compound; space group; case; functional; theoretical VBM–CBM gap [eV]; measured
Au3Pd4Sn2; P-3m1; on the lattice of Au3In4Sn2; PBEsol; 0.00; -
4H-SiC; -; biaxially strained by -1.5% in the (0001) plane; PBEsol+D3; 1.98; unstrained SiC (4H, P63mc): band gap = 3.26 eV (300 K)
orthorhombic ordered Ge₀.₁₂₅Si₀.₈₇₅; Amm2; -; HSE06@PBE; 1.05; -
trigonal Mg2 Se3 Te1 Zn2; P3m1; -; PBE; 0.70; -
rhombohedral ordered Ga₁.₅Al₀.₅O₃; R3̄; -; HSE06@PBE; 4.67; Ga1.5Al0.5O3 (alloy, monoclinic beta, C2/m): band gap = 5.15 eV (film, XPS energy loss onset)
orthorhombic Nb1 O6 Pb2 Sc1; Amm2; biaxially strained by +1% in the (100) plane; HSEsol; 3.80; unstrained Nb1 O6 Pb2 Sc1 (alloy, Pm-3m): band gap = 3.2 eV (optical absorption edge)
tetragonal ordered In₀.₅Ga₀.₅Se; I4/mcm; +2.4% [100] uniaxial strain, lateral dimensions fixed; LDA; 0.00; -
monoclinic As5 Ni1 Os3 Sb3; Pm; -3% biaxial strain in (001), no Poisson relaxation; r2SCAN; 0.00; -
MnBi; Cmcm; -; revPBE; 0.00; MnBi (low-temperature phase, NiAs type, P63/mmc): band gap = 0 eV (metallic, no gap)
rhombohedral Ge1 N4 Si2; R3m; uniaxial [0001] strain of -1.5%; PBE; 2.51; -
monoclinic O7 Sc2 Si2; C2/m; at the lattice parameters of In₂Si₂O₇; PBE; 4.03; -
cubic RbPbBr3; Pm-3m; on the lattice of CsPbBr3; HSE06@PBE; 2.16; -